| Formula | Symmetry | Case | experiment | Functional | Remark | Result |
|---|---|---|---|---|---|---|
| Mn₇Ni | No. 139 | - | - | r2SCAN | not the ground state; doubtful | ρ_calc 8.832 g/cc; ⟨dNN⟩ 2.434 angstrom; lattice parameter a 3.496 angstrom; unit-cell edge length c 13.63 angstrom; mean first-shell distance at the Mn site 2.575 angstrom |
| Co3PdNi2 | P3m1 | - | - | WC | - | DOS near EF (about ±0.2 eV) 1.061 states/eV per atom; spin polarization near the Fermi level -68.47 %; maximum spin magnetic moment on a single atom 1.798 Bohr magnetons |
| NaInS₂ | No. 122 | - | NaInS2 (R-3m): band gap 2.3 eV | r2SCAN+rVV10 | - | calculated bandgap 2.49 eV |
| MgZrHg | No. 129 | - | - | BEEF-vdW | - | DOS near EF (about ±0.2 eV) 0.641 states/eV per atom; aggregate Young's modulus Y (VRH) 79.05 GPa; elastic stiffness constant C11 111.7 GPa; elastic stiffness constant C12 28.53 GPa; elastic stiffness constant C13 49.11 GPa; elastic stiffness constant C33 77.64 GPa |
| TlSbF₆ | No. 148 | - | - | MS1 | - | formation energy -2.23 eV atom⁻¹ |
| W₅TiNi₂ | No. 115 | - | - | r2SCAN | - | volume per atom 14.6 Å³/atom |
| ZnMg₂S₃ | No. 156 | - | - | vdW-DF | - | volume per atom 23.1 Å³/atom |
| Zr₂IrCo | No. 123 | - | - | WC | - | magnetization M 0.31 Bohr magnetons per atom |
| γ-Mg₂GeO₄ | - | - | volume 10.01 Å³/atom (diffraction) | optB88-vdW | - | volume per atom 10.5 Å³/atom |
| Sc2O3 | Pbca | +3.6% biaxial strain in the (100) plane | unstrained Sc2O3 (bixbyite, Ia-3): band gap 6.3 eV | HSE06 | - | calculated min. direct gap 5.733 eV; directional harmonic mean hole mass ⟨1/mh*⟩⁻¹ 1.299 m₀; average in-plane normal stress (+ tensile, − compressive) 10.26 GPa |
| Ag₁₀AlCd | No. 12 | -2.25% biaxial strain parallel to (010), zero out-of-plane strain | - | TM | - | DOS near EF (about ±0.4 eV) 0.276 states/eV per atom |
| C₆H₁₂N₂S₄ | No. 2 | - | - | rVV10 | doubtful | average electron effective mass 0.61 m₀ |
| C6N6O3 | P21 | at 2 GPa | - | PBEsol+D3(BJ) | - | calculated bandgap 2.59 eV |
| MoSn₂S₄Se₂ | No. 164 | - | - | rev-vdW-DF2 | - | formation energy -0.42 eV atom⁻¹ |
| ScSeS | P-1 | - | - | HSE06 | doubtful | average electron effective mass 0.54 m₀ |
| FePt4PdSb | P4/mmm | - | - | PBEsol | - | ρ_calc 15.52 g/cc; ⟨dNN⟩ 2.701 angstrom; lattice parameter a 3.898 angstrom; unit-cell edge length c 7.495 angstrom; average nearest-neighbor distance at the 8-coordinate Sb site 2.697 angstrom |
| Al₃B₂P₅ | No. 119 | - | - | TASK | - | calculated min. direct gap 1.113 eV |
| AgTlO2 | R-3m | - | a = 3.568, c = 18.818 Å (3-layer polytype, powder) | r2SCAN | - | ρ_calc 8.758 g/cc; ⟨dNN⟩ 2.122 angstrom; lattice parameter a 3.431 angstrom; unit-cell edge length c 19.20 angstrom; average nearest-neighbor distance at the 6-coordinate Tl site 2.282 angstrom |
| Pb₄Sn₃S₆Se | No. 8 | - | - | PET-OMAD-S (machine-learned potential) | - | lowest Γ-point phonon frequency excluding acoustic modes (imaginary reported as negative) 33.41 1/cm |
| BaBiO₃ | No. 221 | pressurized to 4 GPa | - | PBEsol | - | DOS near EF (about ±0.2 eV) 0.156 states/eV per atom |
| Ba₂OsP₂ | No. 139 | - | - | rSCAN | - | spin polarization near the Fermi level -29.62 %; maximum spin magnetic moment on a single atom 0.345 Bohr magnetons |
| USbTe | No. 129 | - | volume 28.15 Å³/atom (diffraction) | LDA | - | volume per atom 25.9 Å³/atom |
| CuFeBr₂I₂ | No. 1 | (010)-plane biaxial strain: -2% | - | r2SCAN+rVV10 | - | magnetization M 0.00 Bohr magnetons per atom |
| ZrSn2PtSe8 | P2/m | - | - | BEEF-vdW | - | volume per atom 28.5 Å³/atom |